crystal	space group	system	functional	remark	result	experiment
triclinic Ta$_3$WC$_4$	P$\bar{1}$	42% unlike-species pairs, C2/m ordering	LDA	-	lattice parameter a 3.098 Å; cell length b 5.362 Å; cell parameter along the c axis 5.380 Å; density 15.27 g/cc; ⟨d$_{NN}$⟩ 2.179 Å	-
InAgO	Cmme	-	PBE	-	density 6.370 g/cc; ⟨d$_{NN}$⟩ 2.165 Å; lattice parameter a 6.420 Å; cell length b 8.460 Å; cell parameter along the c axis 4.582 Å; average distance from the Ag site to its 2 nearest neighbors 2.087 Å	-
BiSbTe$_3$	-	2D sheet	AM05	-	electron affinity (EA) 4.19 eV	-
ScMn6P4	P-6m2	-	PBE	-	volume per atom 12.2 Å3/atom	-
LaIr3Si2	P6/mmm	-	vdW-DF	-	volume per atom 17.8 Å3/atom	-
orthorhombic ordered PtGe$_{0.5}$Si$_{0.5}$	Pmc2$_1$	(001) in-plane biaxial strain of +2%	PBE	-	density of states N(E) averaged over approximately E$_F$ ± 0.2 eV 0.260 states/eV per atom	-
PtS2	P-3m1	+2% biaxial strain in the (0001) plane, other dimensions held	r2SCAN+rVV10	doubtful: it relaxed to a cell whose proportions differ from the given one's by over 8%; without LO-TO splitting	highest optical phonon frequency at Γ 331 cm-1	PtS2 (P-3m1): highest zone-centre phonon = 343 cm⁻¹ (film, Raman)
trigonal Ti$_3$V$_3$Al$_2$C$_4$	P3m1	-	r2SCAN	-	density 4.698 g/cc; ⟨d$_{NN}$⟩ 2.169 Å; lattice parameter a 2.994 Å; cell parameter along the c axis 18.14 Å; average V-site bond length (first coordination sphere) 2.057 Å	-